Computed values

Q: What does HSE give for Tl$_{2}$Ti$_{4}$O$_{9}$ (C2/m)?
A: The mean atomic volume is 14.4 Å³ per atom.
As measured, Tl2Ti4O9 (C2/m) has a volume of 13.78 Å³/atom (diffraction).

Task: estimate the r²SCAN result for CaLu2S4 (Pnma).
Answer: calculated density 5.42 g cm⁻³, signed distance to the hull of all other phases (positive above) -12 meV atom⁻¹ and cohesion energy 5.58 eV atom⁻¹
In the lab, it shows a density of 5.43 g/cm³ (Yb3S4 type, X-ray density, X-ray diffraction).

Q: What does RPBE give for the (0001) facet of Zr$_{3}$ON (R-3)?
A: The H adsorption energy (RPBE) is -0.88 eV.

Q: What does r²SCAN give for Ti$_{3}$SnN (Pm-3m)?
A: The net magnetization is 0.58 μB/atom.

Task: estimate the r2SCAN+rVV10 result for the (1-10) surface of TiSn15H64 (P1).
Answer: surface formation energy 0.08 J m⁻²

Q: What does r2SCAN+rVV10 give for Hg$_{12}$Be$_{3}$Se$_{15}$S (P1) (spin-restricted)?
A: The mean atomic volume is 25.8 Å³ per atom.

Task: estimate the r²SCAN result for AgGa5O8 (F-43m).
Answer: calculated density 6.37 g cm⁻³, signed distance to the hull of all other phases (positive above) 156 meV atom⁻¹, cohesion energy 4.58 eV atom⁻¹ and D(E$_{F}$) 0.04 per eV per atom

Q: What does r2SCAN+rVV10 give for K$_{2}$Hg$_{6}$Sn (P-3m1)?
A: The bulk elastic modulus is 30 GPa.